According to r2SCAN, CsNa5As2 (Immm, No. 71) has a bulk modulus B of 16 GPa. At the LDA level, hexagonal trilithium antimonide (under biaxial strain of +2.4% in the (0001) plane) shows a calculated minimum direct energy gap of 1.938 eV. As measured, Li3Sb (Fm-3m) has a smallest direct gap of 3.1 eV (film, optical).